Calculated properties

## C15 GdIr₂
PBE+D3 results
net spin moment: 2.34 μ_B/atom
observed: net moment 2.33 μB/atom (roughly, by magnetic measurements)

## GdAl2 in Fd-3m
revPBE+D3 results
net spin moment: 2.47 μ_B/atom
observed: saturation moment per atom 2.37 μB

## CsCl-type HoRh
vdW-DF3-opt2 results
remark: 4f moments left out
net spin moment: 0.00 μ_B/atom

## TmNi2B2C in I4/mmm
vdW-DF3-opt2 results
remark: 4f moments left out
net spin moment: 0.00 μ_B/atom

## daubréelite (FeCr₂S₄)
OFR2 results
net spin moment: 0.29 μ_B/atom
observed: saturation moment per atom 0.214 μB (spinel)

## Ce₃Pd₃Bi₄ in I-43d, #220
r2SCAN results
net spin moment: 0.09 μ_B/atom

## Th₇Rh₃ in P6₃mc, #186
BEEF-vdW results
net spin moment: 0.00 μ_B/atom

## CeVO₄ in I4₁/amd, #141
rVV10 results
net spin moment: 0.17 μ_B/atom

## D019 Sc₃In
r2SCAN results
net spin moment: 0.47 μ_B/atom
observed: saturation moment per atom 0.03 μB

## D022 VAl3 in I4/mmm
HSEsol results
net spin moment: 0.00 μ_B/atom

## thortveitite-type Mn₂P₂O₇
LDA results
remark: in its own antiferromagnetic order
net spin moment: 0.00 μ_B/atom

## half-Heusler MnPtSn
vdW-DF2 results
net spin moment: 1.27 μ_B/atom
observed: saturation moment per atom 1.14 μB (C1b)

## NaVSi₂O₆ pyroxene
MS2 results
net spin moment: 0.20 μ_B/atom

## Rh₂Si in Pnma, #62
vdW-DF3-opt2 results
net spin moment: 0.00 μ_B/atom

## orthorhombic bixbyite Mn₂O₃
LDA results
net spin moment: 0.20 μ_B/atom

## sursassite (Mn₂Al₃Si₃O₁₁(OH)₃)
PBE+U results
remark: in its own antiferromagnetic order
net spin moment: 0.00 μ_B/atom

## FeSiO3 in Pbca
rev-vdW-DF2 results
remark: it relaxed far from the starting structure; in its own antiferromagnetic order
net spin moment: 0.00 μ_B/atom

## orthopyroxene MnGeO₃
vdW-DF-cx results
remark: in its own antiferromagnetic order
net spin moment: 0.00 μ_B/atom

## cubic Laves phase LaRh₂
PBEsol results
net spin moment: 0.00 μ_B/atom

## hexagonal FeGe in P6/mmm
r2SCAN+rVV10 results
remark: in its own antiferromagnetic order
net spin moment: 0.00 μ_B/atom
observed: FeGe (B20, P213): saturation moment per atom 0.5 μB (bulk, field-saturated helimagnet)

## LiEuPSe4 in Ama2
BLYP results
remark: it relaxed far from the starting structure; in its own antiferromagnetic order
net spin moment: 0.00 μ_B/atom

## USi3 in Pm-3m
HSE06+D3 results
remark: in its own antiferromagnetic order
net spin moment: 0.00 μ_B/atom

## L12 FePd₃
vdW-DF2 results
net spin moment: 1.05 μ_B/atom
observed: saturation moment per atom 1.09 μB (Cu3Au type, 0 K, ordered state)

## B2 RuGa
HSEsol results
net spin moment: 0.12 μ_B/atom